First-principles data

Experiment gives CaMg(CO3)2 (R-3) a volume of 10.71 Å³/atom (diffraction). When dolomite calcium magnesium dicarbonate is calculated with PBE+D3, the average volume per atom is 10.8 Å³ per atom. We ran SCAN on Au2 Ge2 La1 [I4/mmm, no. 139] and found that its average volume per atom is 20.6 Å³ per atom. As measured, LaS (Fm-3m) has a volume of 24.24 Å³/atom (diffraction). We ran r2SCAN on rock-salt lanthanum monosulphide [Fm-3m, no. 225] and found that its average volume per atom is 25.5 Å³ per atom. As measured, AgInSe2 (I-42d) has a volume of 27.00 Å³/atom (diffraction). We ran optB88-vdW on tetragonal silver indium diselenide and found that its average volume per atom is 28.7 Å³ per atom. When BeAl6O10 (beryllium hexaaluminate) [P2_1/c, no. 14] is calculated with PBE, the average volume per atom is 8.9 Å³ per atom. We ran MS2 on In1 Ni2 Ti1 [Fm-3m, no. 225] and found that its average volume per atom is 13.8 Å³ per atom. Experiment gives NaCl (Fm-3m) a volume of 22.43 Å³/atom (298 K, diffraction). When rock-salt NaCl is calculated with HSEsol, the average volume per atom is 21.8 Å³ per atom. Measurements on Ba2MgWO6 (Fm-3m) find a volume of 13.35 Å³/atom (diffraction). When double perovskite barium magnesium tungstate [Fm-3m, no. 225] is calculated with AM05, the average volume per atom is 13.2 Å³ per atom.